Simulation summary

Calculations on SiSSe [P2] (using the GeSSe cell parameters) with SOGGA yield a computed lowest direct band-gap energy E_dir of 0.542 eV.
With hybrid DFT (HSE06), we obtain for γ-Si3N4 [Fd-3m] a computed lowest direct band-gap energy E_dir of 4.844 eV and an orientationally averaged effective hole mass (harmonic average) of 0.718 m_e. Experimentally, it has a band gap of 4.8 eV (c (cubic)).
Calculations on Cu2ZrTe3 [P21/m] with HSE06+D3(BJ) yield a computed lowest direct band-gap energy E_dir of 0.419 eV.
Calculations on RbGeCl3 [R-3] with hybrid DFT (HSE06) yield a computed lowest direct band-gap energy E_dir of 5.208 eV. In experiments on RbGeCl3 (P21/m), the optical gap is 3.9 eV (powder, UV-visible absorption edge).
Calculations on wolframite-type scandium tantalate [P2/c] ([010] axis strained uniaxially by +2.4%) with GW (G₀W₀@HSE06) yield a computed lowest direct band-gap energy E_dir of 6.412 eV.
Calculations on tetragonal beta-bismuth(III) oxide (ε_biax = +1% in the (001) plane) with HSEsol yield a computed lowest direct band-gap energy E_dir of 2.576 eV. Experimentally, unstrained Bi2O3 (β, tetragonal, P-421c) has a band gap of 2.58 eV.
Calculations on CaSO [Imm2] with AM05 yield a computed lowest direct band-gap energy E_dir of 1.863 eV.
Calculations on C18H10Cl2As2 [P21/c] with vdW-DF3-opt2 yield a computed lowest direct band-gap energy E_dir of 2.678 eV.
With HSE06@PBE, we obtain for ordered Mg0.5Zn0.5Se [P3m1] a computed lowest direct band-gap energy E_dir of 2.642 eV.
Calculations on AlCdCuSe3 [Cm] with hybrid DFT (HSE06) yield a computed lowest direct band-gap energy E_dir of 1.388 eV.
With CAM-B3LYP, we obtain for C4Cl4S3 [P-1] (under 4.5 GPa) a computed lowest direct band-gap energy E_dir of 5.800 eV.
Calculations on K3Ag2AuAs2 [C2/m] (+1.2% biaxial strain in the (001) plane) with DFT-PBEsol yield a computed lowest direct band-gap energy E_dir of 0.927 eV.
With mBJ, we obtain for BiSbOTe2 [Cmc21] a computed lowest direct band-gap energy E_dir of 0.690 eV.
With hybrid DFT (HSE06), we obtain for KC2N2I [C2/m] (+2% [010] uniaxial strain, lateral dimensions fixed) a computed lowest direct band-gap energy E_dir of 6.088 eV.
With HSE06+D3(BJ), we obtain for C12H12N2Te2 [P-1] (under 6 GPa) a computed lowest direct band-gap energy E_dir of 1.796 eV and an orientationally averaged effective hole mass (harmonic average) of 0.766 m_e.
Calculations on MgZn3Cd2S2Se4 [Cm] with hybrid DFT (HSE06) yield a computed lowest direct band-gap energy E_dir of 2.184 eV.
With hybrid DFT (HSE06), we obtain for HfPbS3 [R3c] (ε_biax = -2.4% in the (0001) plane) a computed lowest direct band-gap energy E_dir of 1.918 eV, an orientationally averaged effective hole mass (harmonic average) of 0.604 m_e, a strain energy of 12.84 meV per atom and a ⟨σ_∥⟩ (tension positive) of -3.565 GPa.
With hybrid DFT (HSE06), we obtain for ordered YSc0.5Al0.5N2 [I-4m2] a computed lowest direct band-gap energy E_dir of 1.471 eV and a median optical excitation energy of 6.499 eV.
Calculations on Ge6SnSe8 [R-3] with hybrid DFT (HSE06) yield a computed lowest direct band-gap energy E_dir of 0.943 eV.
Calculations on Zn4Hg2S3Se3 [P3m1] with r2SCANh yield a computed lowest direct band-gap energy E_dir of 1.492 eV.
With hybrid DFT (HSE06), we obtain for WMg3N4 [C2/m] a computed lowest direct band-gap energy E_dir of 3.725 eV.
With r2SCAN+D3(BJ), we obtain for C2H4N2S2 [P21/c] a computed lowest direct band-gap energy E_dir of 2.417 eV.
With hybrid DFT (HSE06), we obtain for Ga3In3P2As4 [P3m1] a computed lowest direct band-gap energy E_dir of 0.860 eV.
With rVV10, we obtain for ZrSiC2 [P3m1] (ε_biax = -1.5% in the (0001) plane) a computed lowest direct band-gap energy E_dir of 0.216 eV.